How well do first-principles methods describe Na2BeSiO4 (Pca21)?

### Volume
| source | value | notes |
|---|---|---|
| r²SCAN | 10.4 Å³/atom | calculated |
| expt. | 10.51 Å³/atom | diffraction |